DFT results

With PET-OMat-S (machine-learned potential), we obtain for the point defect Au_Pd in PtPd3Ga4 (R3, #146) (1 in 12) a ΔE_sub of 1.0 eV.
With DFT-HSE06, we obtain for the (010) surface of Cd2ZnS2Te (Imm2) (8.4 Å film) an EA of 3.8 eV.
Calculations on Cu substituting for Ir in D019 WIr3 (P63/mmc) (1 in 18) with r2SCAN+SOC (remark: doubtful: it includes the strain energy of another functional's geometry) yield a ΔE_sub of 1.0 eV.
With DFT-r2SCAN, we obtain for FeCoNiB3 (Pm, #6) (remark: doubtful) a mean density of states in a window of roughly ±0.4 eV centred on EF of 0.422 states/eV per atom, a spin polarization P close to the Fermi level of -6.71 % and a maximum spin magnetic moment on a single atom of 1.800 μB.
With DFT-PBEsol, we obtain for the (010) surface plane of Pd5Sn2 (Ibam, #72) (12.5 Å film) an E_vac − EF of 4.5 eV.
As measured, ZnS (P63mc) has a volume of 19.81 Å³/atom (4-layer polytype, diffraction). Calculations on 4H-ZnS with DFT-PBEsol yield a volume per atom of 19 Å^3/atom.
Calculations on Eu2CN2Cl2 (C2/m, #12) with HSE12 yield a net spin moment of 2.0 μB/atom.
Calculations on the neutral point defect Mg_Zn (next to 1 Se and 3 Te) in MgZn3SeTe3 (Cm, #8) (32-atom cell) with HSEsol yield a calculated widest gap in the density of states around EF of 1.858 eV and a calculated electronic gap between occupied and empty levels of 1.858 eV.